First-principles data

formula; space group; theory; average volume per atom [Å^3/atom]; measured
Hf3ZnC2Bi; P2/m, no. 10; r2SCAN meta-GGA; 17.0; -
V2Bi24O41; P222, no. 16; r2SCAN meta-GGA; 16.2; -
K3Pd8Hg; R-3m; r2SCAN meta-GGA; 20.0; -
Cu3Ba2O5; Cmmm, no. 65; r²SCAN+U; 15.0; -
PbPd3; Pm-3m, no. 221; r2SCAN meta-GGA; 16.9; volume 16.16 Å³/atom (diffraction)
Co2F5; C2/c, no. 15; r²SCAN+U; 12.0; -
Ti3N2; Cmcm, no. 63; r2SCAN meta-GGA; 11.2; -
InCdAgSe3; Cm, no. 8; r²SCAN+rVV10; 27.9; -
Cd2Pb2SrS3F4; C2, no. 5; r2SCAN meta-GGA; 20.9; -
KCu3O4; Pm-3n; r²SCAN+U+rVV10; 10.9; -
LaMn3Se8O23F; P1, no. 1; HSE06 hybrid DFT; 16.1; -
dysprosium sesquioxide; R-3m, no. 166; DFT (PBEsol); 13.2; Dy2O3 (Ia-3): volume 15.01 Å³/atom (diffraction)
Cu2Hf4NaSi4P2Se2Cl; I4/mmm, no. 139; r²SCAN+rVV10; 17.4; -
Sc2NiAs; Amm2; r2SCAN meta-GGA; 17.6; -
LaYO4; Cm, no. 8; r2SCAN meta-GGA; 14.1; -
Zr2Ti3Si4; P41212; r2SCAN meta-GGA; 16.2; -
Zn2MgTe3O12; P4/m, no. 83; DFT (PBEsol); 14.0; -
Au3K2Si4O8; P-1, no. 2; r2SCAN meta-GGA; 17.2; -
Cs9SbTe3; Pm-3m, no. 221; r²SCAN+rVV10; 54.6; -
ordered Mg0.75Zn0.25O; P63mc, no. 186; HSE06 hybrid DFT; 11.8; -
SnZnCu2TeSe3; Cm, no. 8; HSEsol; 23.9; -
HfSc2CdSr2Ba2O8Te2; I-4m2, no. 119; r2SCAN meta-GGA; 18.3; -
Sr15SiO16; R3m; r2SCAN meta-GGA; 17.1; -
CsDyRh4Ge4; P4/mmm; r2SCAN meta-GGA; 21.3; -
MgAg2GeSe4; P-42m, no. 111; r²SCAN+rVV10; 25.4; -
Ca5Ni2O9; P321; r²SCAN+U+rVV10; 11.6; -
RuC53; F-43m, no. 216; HSE06 hybrid DFT; 5.8; -
NbHf5S8; Pm, no. 6; r2SCAN meta-GGA; 21.4; -
CaSrN; F-43m, no. 216; vdW-DF-cx; 25.2; -
MgSr4SiTe2Se; P63/mmc, no. 194; r²SCAN+rVV10; 32.1; -
Al2GaMn; I4/mmm, no. 139; r2SCAN meta-GGA; 14.6; -
SrCa14Eu(O2)16; Cm; r2SCAN meta-GGA; 12.2; -